At the r2SCAN meta-GGA level, GeSiP2 (R3m) shows a formation energy of -0.09 eV per atom.

At the r²SCAN+D3 level, OsC3O3I2 (C2/m) shows a volume of 22.0 Å³ per atom.

According to r²SCAN+rVV10, indium phosphide (P4_2/mnm) has a volume of 26.9 Å³ per atom. In experiments on InP (F-43m), the volume is 25.27 Å³/atom (diffraction).

According to DFT (PBE), CaAuAs (P6_3/mmc) has a density of 7.53 g/cm³, an energy above competing phases of -117 meV/atom, a cohesive energy of 3.52 eV/atom and a states at Fermi level of 0.04 per eV per atom.

According to r2SCAN meta-GGA, bcc niobium (211) has a surface energy of 2.53 J/m². Experimentally, Nb (Im-3m) has a mean surface energy of 2.1 J/m² (high temperature, printed temperature unit doubtful).

According to DD-r²SCANH, LTB (C2) has a calculated band gap of 11.55 eV. In the lab, Li2B4O7 (I41cd) shows an optical gap of 7.3 eV (absorption edge).

According to derived from r²SCAN and from the RPA on formation and cohesion (on PBE's orbitals), ZrCoBi (F-43m) has a correction by the RPA to the formation energy of -0.10 eV per atom.

At the r2SCAN meta-GGA level, LiAl5P4Te2 (Pmc21) shows a net magnetic moment of 0.00 μB per atom.

At the r²SCAN+U level, CaCo3V4O12 (R-3) (remark: the magnetic order is undecided) shows a largest atomic moment of 2.54 μB, a magnetisation of 0.41 T and a lead of parallel spins over the best other order of -6 meV per magnetic atom.

At the HSE06 hybrid DFT level, thallium monosulfide (Immm) shows a calculated least direct gap of 1.67 eV. In experiments on TlS (TlS II, α-NaFeO2 type, R-3m), the optical gap is 1.0 eV (298 K, high-pressure phase retained at ambient pressure, uncertainty 0.1 eV, optical absorption).

According to r²SCAN+U, tungsten oxydichloride (P4_2/mnm) (remark: the magnetic order is undecided) has a largest atomic moment of 1.23 μB, a magnetisation of 0.27 T and a lead of parallel spins over the best other order of 0.0 meV per magnetic atom.

According to r2SCAN meta-GGA, Na2Ni2SnO6 (C2) has a net magnetic moment of 0.00 μB per atom.

According to DFT (PBE), CsFeF4 (P4/mmm) has a formation energy of -2.45 eV per atom.

At the G0W0 with the Bethe-Salpeter equation (from r²SCAN) level, LiBrO3 (Pnma) (remark: estimated for the indirect exciton, with the direct one at 5.47 eV) shows a calculated optical gap by G0W0 and the Bethe-Salpeter equation of 5.32 eV.

At the r²SCAN+rVV10 level, monoclinic iron(III) niobate (P2/c) shows a volume of 10.8 Å³ per atom. Experiment gives it a volume of 10.82 Å³/atom (diffraction).

At the r²SCAN+U level, Mn2O3(OH) (P2_1/m) shows a largest atomic moment of 3.32 μB, a magnetisation of 0.00 T and a lead of parallel spins over the best other order of -1 meV per magnetic atom.

According to r²SCAN+D3, Bi2ScS4Cl (C2/m) has a formation energy of -1.15 eV per atom.

At the r²SCAN+rVV10 level, CsYRh2Te6 (P-31m) shows a calculated band gap of 0.00 eV.

According to r2SCAN meta-GGA, vesignieite BaCu3V2O8(OH)2 (C2/m) has a density of 4.69 g/cm³, an energy above competing phases of -8 meV/atom and a cohesive energy of 4.98 eV/atom. When BaCu3V2O8(OH)2 (vesignieite, C2/c) is measured, the density is 4.69 g/cm³ (X-ray density).

At the r2SCAN meta-GGA level, CaLu4Au5 (Cmcm) shows a density of 12.59 g/cm³, an energy above competing phases of 12 meV/atom, a cohesive energy of 4.56 eV/atom and a states at Fermi level of 0.67 per eV per atom.

At the HSEsol level, Mg3Hg2Se5 (I-4m2) shows a calculated least direct gap of 1.39 eV, a density of 5.37 g/cm³ and an energy above competing phases of 24 meV/atom.

According to r²SCAN+rVV10, MnSb2Se4 (C2/m) has a net magnetic moment of 0.00 μB per atom.

At the DD-r²SCANH level, hieratite (potassium fluorosilicate) shows an excess of the least direct gap over the band gap by DD-r2SCANH of 0.00 eV.

At the r²SCAN+rVV10 level, TbBi2O4Br (P4/mmm) shows a formation energy of -2.24 eV per atom.

According to r2SCAN meta-GGA, LaMnON (Pmmn) has a largest atomic moment of 3.65 μB, a magnetisation of 0.00 T and a lead of parallel spins over the best other order of -419 meV per magnetic atom.

At the r2SCAN meta-GGA level, NdPd2Pt (P4/mmm) shows a volume of 18.1 Å³ per atom.

At the r2SCAN meta-GGA level, Gd2FeSc2Cl4 (Cc) shows a density of 4.55 g/cm³, an energy above competing phases of 65 meV/atom and a cohesive energy of 4.42 eV/atom.

At the r2SCAN meta-GGA level, Na2ZnSiSe4 (C2) shows a volume of 24.5 Å³ per atom.

According to optB86b-vdW, Pa2Ag (R-3m) has a density of 13.70 g/cm³ and a states at Fermi level of 1.801 per eV per atom.

According to DFT (PBE), Ag2Se (I-4m2) has a calculated least direct gap of 1.29 eV. In experiments on Ag2Se (β, orthorhombic, P212121), the band gap is 0.15 eV (bulk).

According to optB88-vdW, Pt2HfTe2 (R-3m) has a calculated band gap of 0.00 eV.

According to r2SCAN meta-GGA, Co2PtBe2 (I4/mmm) has a density of 10.65 g/cm³, a cohesive energy of 4.92 eV/atom and a states at Fermi level of 0.582 per eV per atom.